LaB2O4Cl (P-1): calculated and measured properties

Volume. Calculations give 13.92 Å³/atom with GGA-PBE, 13.57 Å³/atom with r²SCAN, 13.35 Å³/atom with r2SCAN+rVV10, 13.27 Å³/atom with GGA-PBEsol, 12.99 Å³/atom with PBEsol+D3, 14.04 Å³/atom with MACE-MPA-0 (machine-learned potential) and 13.44 Å³/atom with AM05. Experiment gives 13.53 Å³/atom (diffraction).